In the lab, AlAs (F-43m) shows an electron affinity of 3.5 eV (approximate value).
Task: estimate the PBEsol+SOC result for the (110) surface of zinc-blende AlAs (F-43m) (8.0 Å film).
Answer: electron affinity 4.27 eV

Task: estimate the LDA result for a (110) film of Ga2NP (about 9 Å thick (on the ordered crystal's own axes), with As for the outermost P).
Answer: ionization potential 5.54 eV

Q: What does HSE06 give for the rocksaline MgMoN2 (11-20) surface (7.2 Å slab)?
A: The calculated band gap is 0.77 eV.

Task: estimate the PET-MAD-S 1.6 (machine-learned potential) result for LaIr2Ge2 (P4/nmm).
Answer: volume 18.6 Å³/atom

Q: What does r²SCAN give for the (101) surface of Ta4FeRh (P4/mcc) (3.9 Å film)?
A: The mean distance to the nearest neighbour is 2.404 Å, the distance between the film's outermost nuclei is 2.836 Å and the shortest distance between two atoms is 2.216 Å.

Task: estimate the MS0 result for TaNb3W4 (I4mm).
Answer: formation energy -0.06 eV/atom

Task: estimate the r2SCAN+D3(BJ) result for a two-dimensional (2D) nanosheet of B2S2O9 (C2) (2-layer stack).
Answer: ionization potential 9.95 eV

Q: What does HSE06 give for CsRbLi2Br4 (Imm2) (remark: doubtful: it includes the strain energy of another functional's geometry)?
A: The energy of mixing from RbLiBr2 and CsLiBr2 in the Immm structure is 2.712 meV/atom.

Q: What does PBEsol give for Ta4TiVO12 (Cm) (remark: doubtful)?
A: The volume is 11.3 Å³/atom.

Task: estimate the PBEsol result for a Fe-for-Ni substitution (4-fold site) in Ni2VS4 (Imma) (1 in every 8 substituted).
Answer: lattice constant a 6.458 Å, lattice constant b 6.897 Å, lattice constant c 9.396 Å, mean distance from the doped site to its 4 nearest neighbours 2.104 Å and change in volume per atom -0.054 %

Q: What does PBEsol give for Au3In2Sb (Cmcm)?
A: The density of states within about 0.4 eV of the Fermi level is 0.370 states/eV per atom.

Measurements on undoped BaO (Fm-3m) find a band gap of 4.2 eV (single crystal).
Task: estimate the SOGGA11 result for a Br-for-O substitution in NiAs-type BaO (P6_3/mmc) (4.17% Br-doped).
Answer: calculated widest gap near the Fermi level 2.765 eV and calculated gap between filled and empty levels 0.000 eV

Q: What does LDA give for the AuAl (001) surface (P4/nmm) (10.5 Å slab) (remark: doubtful: it includes the strain energy of another functional's geometry)?
A: The surface energy is 1.09 J/m2.

Q: What does r²SCAN give for a neutral Co vacancy in Mg2Co3Ga (R-3m) (24-atom cell)?
A: The density of states within about 0.4 eV of the Fermi level is 0.470 states/eV per atom, the spin polarisation near the Fermi level is -30.93 %, the net spin moment of the cell is 15.86 μB and the largest spin moment on one atom is 1.735 μB.

Task: estimate the r²SCAN result for a Sb-for-Sn substitution (site 6 of 6) in ordered Sn0.6Ge0.4 (Cm) (1 in every 18 substituted).
Answer: density of states within about 0.4 eV of the Fermi level 0.409 states/eV per atom

Task: estimate the HSE06 result for Sr6PtNi (P-31c).
Answer: density of states within about 0.4 eV of the Fermi level 0.557 states/eV per atom

Q: What does MACE-MPA-0 (machine-learned potential) give for the Mg2Ge (10-10) surface (P-62m) (18.5 Å slab)?
A: The surface energy is 0.71 J/m2.

Task: estimate the HSE06 result for the Sc3Mo4 (100) surface (I4/mmm) (7.9 Å slab).
Answer: work function 3.37 eV

Experimentally, CoBr2 (P-3m1) has a band gap of 3.0 eV (film, 1 layer, scanning tunnelling spectroscopy).
Q: What does HSE12 give for a two-dimensional (2D) nanosheet of CdI2-type CoBr2 (layer number N = 1)?
A: The calculated band gap is 4.27 eV.

Task: estimate the HSE06 result for the MnCo3Ga4 (110) surface (P4/mmm) (7.9 Å slab) (remark: doubtful: it includes the strain energy of another functional's geometry).
Answer: surface energy 0.93 J/m2

Task: estimate the HSE12 result for the tetragonal YNbO4 (001) surface (I4_1/a) (5.4 Å slab) (remark: doubtful: it includes the strain energy of another functional's geometry).
Answer: surface energy 0.85 J/m2

Q: What does r²SCAN give for Fe substituting for Co in SrCo2Ga9 (P6/mmm) (1 in 4)?
A: The density of states within about 0.4 eV of the Fermi level is 0.228 states/eV per atom.

Task: estimate the HISS+SOC result for the CaMg5Se6 (010) surface (C2/m) (5.9 Å slab).
Answer: calculated band gap 1.01 eV

Q: What does r²SCAN give for neutral H at an interstitial site in Rb3AuI2 (I4/mmm) (supercell of 30 atoms)?
A: The largest shift of a host atom is 0.101 Å.

Task: estimate the r²SCAN result for Al5B20C2N23 (P1) (two widely spaced dopants).
Answer: lattice constant a 6.544 Å, lattice constant b 8.038 Å, lattice constant c 8.032 Å and shortest distance between the two C atoms 3.578 Å

Task: estimate the HSEsol result for the SrAlSiH (11-20) surface (P3m1) (12.6 Å slab).
Answer: ionization potential 4.35 eV

Task: estimate the MACE-MPA-0 (machine-learned potential) result for a Mn-for-Ni substitution in Mg2Sc3Ni3 (P6_3/mcm) (1 in every 12 substituted).
Answer: substitution energy 1.42 eV

Task: estimate the PBEsol result for neutral N at an interstitial site in RhPt2Zn4 (I4/mmm) (supercell of 28 atoms).
Answer: density of states within about 0.4 eV of the Fermi level 0.312 states/eV per atom

Task: estimate the r2SCAN+SOC result for the (100) surface of Y4SiSe3 (I4/mmm) (14.3 Å film).
Answer: work function 2.82 eV

Task: estimate the r2SCAN+rVV10 result for Sr3Fe2SnO9 (P-3).
Answer: density of states within about 0.4 eV of the Fermi level 0.085 states/eV per atom, spin polarisation near the Fermi level 81.12 % and largest spin moment on one atom 3.366 μB

Q: What does EAM (force field) give for Ti4Ag7Au (I4mm)?
A: The elastic Debye temperature is 237.7 K.

Q: What does PBEsol give for the neutral Mo vacancy in Ti2TaMoSi4 (Pmm2) (supercell of 32 atoms)?
A: The density of states within about 0.4 eV of the Fermi level is 0.592 states/eV per atom.